| Compound | Space group | System | measured | Functional | Remark | Result |
|---|---|---|---|---|---|---|
| rock-salt CrN | Fm-3m | - | - | PBE | not the ground state | magnetic moment per atom 1.16 μB/atom |
| wurtzite GaN | P63mc | +2% biaxial strain in the (0001) plane | unstrained GaN (P63mc): volume = 11.52 Å³/atom (diffraction) | r2SCAN | - | V/N 11.7 A^3/atom |
| LuYAl2O6 | R32 | +1.5% biaxial strain in the (10-10) plane | - | PBEsol | - | c-axis lattice parameter 12.74 Å |
| VMoS2Te2 | P-6m2 | - | - | PBE+D3(BJ) | - | electronic density of states near the Fermi level (within about 0.2 eV) 0.634 states/eV per atom; near-E_F spin polarization -36.43 %; maximum local spin moment 0.460 μ_B |
| ZrTi3NbN5 | I4mm | - | - | MACE-MPA-0 (machine-learned potential) | - | polycrystalline shear modulus in the Voigt-Reuss-Hill approximation 122.8 GPa; aggregate Young's modulus Y (VRH) 317.9 GPa; elastic stiffness constant C11 441.2 GPa; elastic stiffness constant C12 239.5 GPa; elastic stiffness constant C13 138.8 GPa; elastic stiffness constant C33 423.2 GPa |
| wurtzite CuCl | P63mc | - | CuCl (F-43m): Debye temperature = 179 K; CuCl (zincblende, F-43m): Poisson's ratio = 0.396 (Hill average from single-crystal stiffnesses, ultrasonic pulse), longitudinal speed of sound = 3.512 km/s (Hill average from single-crystal stiffnesses, ultrasonic pulse), transverse speed of sound = 1.456 km/s (Hill average from single-crystal stiffnesses, ultrasonic pulse) | PBEsol | - | elastic stiffness constant C44 10.07 GPa; Hill-averaged Poisson ratio 0.417; speed of sound (longitudinal, polycrystalline) 4.146 km s⁻¹; polycrystalline transverse sound velocity 1.564 km s⁻¹; Θ_D (elastic) 199.6 K |
| ZrTi3N4 | I4/mmm | - | - | PBEsol | - | calculated VBM–CBM gap 0.00 eV |
| Hf3V5N8 | #25 | - | - | PBEsol | - | V/N 9.5 A^3/atom |
| WMo3S2Se6 | Cm | -1.5% biaxial strain in the (100) plane | - | PBE+D3(BJ) | - | V/N 18.7 A^3/atom |
| Al2TaNbO8 | Cm | - | - | r²SCAN+D3(BJ)-ATM | - | reciprocal of the direction-averaged inverse hole effective mass 2.842 m0 |
| MnP2FeO6 | #146 | -1% biaxial strain in the (0001) plane | - | PBE | - | magnetic moment per atom 0.10 μB/atom |
| CdHgSeTe | #25 | - | - | PBEsol+SOC | - | V/N 31.4 A^3/atom |
| MoSnTe4 | P3m1 | - | - | PET-OMAD-S (machine-learned potential) | doubtful: it includes the strain energy of another functional's geometry | formation energy per atom 0.00 eV/atom |
| HfTiNb2N4 | #10 | -0.75% biaxial strain in the (001) plane | - | PET-MAD-S 1.6 (machine-learned potential) | - | energy relative to the unstrained structure 1.078 meV per atom; avg. in-plane stress (+ = tension) -2.207 GPa |
| Fe4Pt5Ni7 | #115 | +4.5% shear strain between [100] and [001] | - | EAM (force field) | - | energy relative to the unstrained structure 6.853 meV per atom; shear stress 4.122 GPa |
| FeB2 | P6/mmm | - | - | PBEsol | - | electronic density of states near the Fermi level (within about 0.2 eV) 0.649 states/eV per atom; average Fermi velocity 3.367 10⁵ m/s; near-E_F spin polarization -47.07 %; maximum local spin moment 0.604 μ_B |